formula  space group  system  experimental value  functional  average volume per atom [Å³ per atom]
B1 In3 P2 Sb2  Pmm2  -  -  optPBE-vdW  26.9
Au3 Mg5  Cmmm  -  -  DFT-HSE06  18.5
distrontium cuprate (Sr2CuO3)  Immm  +2.4% biaxial strain in the (001) plane  unstrained Sr2CuO3 (Immm): volume 14.54 Å³/atom (diffraction)  SevenNet-0 (machine-learned potential)  15.4
rock-salt indium nitride  -  -  InN (P63mc): volume 15.39 Å³/atom (diffraction)  CHGNet 0.3.0 (machine-learned potential)  13.2